{"compound": "zinc blende Si₀.₅Ge₀.₅", "system": "uniaxial [111] strain of -2%", "method": "LDA", "remark": "without LO-TO splitting", "maximum zone-center phonon frequency (no LO-TO splitting) [cm⁻¹]": 427, "experimental value": "Si0.5Ge0.5 (diamond-type random alloy, Fd-3m): highest zone-centre phonon = 490 cm⁻¹ (film, 300 K, Raman scattering)"}
{"compound": "Li₄NiF₇", "space_group": "#216", "method": "SevenNet-0 (machine-learned potential)", "remark": "without LO-TO splitting", "maximum zone-center phonon frequency (no LO-TO splitting) [cm⁻¹]": 545}